First-principles data

According to r2SCAN meta-GGA, YSc$_{2}$Al$_{2}$N$_{5}$ (C2/m, No. 12) (under biaxial strain of +1% in the (001) plane, other dimensions fixed) has a theoretical minimum direct band gap of 1.598 eV.

According to SCAN0, TlSbTe$_{2}$ (R$\bar{3}$m, No. 166) (at 3 GPa) (remark: doubtful: the run may have ended in a false, metastable or unconverged electronic or spin state) has a theoretical minimum direct band gap of 0.248 eV.

At the DD-r2SCANH level, Ba3SrNb2O9 (P-3m1) (+6.75% shear strain between [0001] and [11-20]) shows a theoretical minimum direct band gap of 5.115 eV.

At the LMBJ level, TlSr2BiO5 (Immm) shows a theoretical minimum direct band gap of 2.749 eV.

According to vdW-DF2, BaTa$_{2}$As$_{2}$O$_{11}$ (R$\bar{3}$m, No. 166) ([1$\bar{1}$00]–[11$\bar{2}$0] shear strain: +3%) has a theoretical minimum direct band gap of 2.874 eV.

At the evGW0@r2SCAN level, HgZn3S4 (P3m1) shows a theoretical minimum direct band gap of 2.038 eV.

According to SCAN+rVV10, BiInS$_{3}$ (R3m, No. 160) has a theoretical minimum direct band gap of 1.376 eV. When BiInS3 (Pnma) is measured, the band gap is 1.3 eV (film, 500 nm, optical absorption).

According to r2SCAN0, CaWSe$_{4}$ (P2/c, No. 13) has a theoretical minimum direct band gap of 1.754 eV.

At the B3LYP level, C$_{10}$H$_{7}$P$_{3}$ (P$\bar{1}$, No. 2) shows a theoretical minimum direct band gap of 2.918 eV.

According to HSE06 hybrid DFT, Y$_{2}$ScAlN$_{4}$ (Cmmm, No. 65) has a theoretical minimum direct band gap of 1.454 eV.

According to HSE06 hybrid DFT, Al$_{6}$GaP$_{4}$As$_{3}$ (R3m, No. 160) (biaxially strained by +0.8% in the (0001) plane) has a theoretical minimum direct band gap of 2.578 eV, an energy difference ΔE with respect to the unstrained lattice of 1.543 meV per atom and a half-trace of the in-plane stress tensor (compression negative) of 1.490 GPa.

According to GGA-PBEsol, InGa4P5 (Cm) has a theoretical minimum direct band gap of 1.413 eV.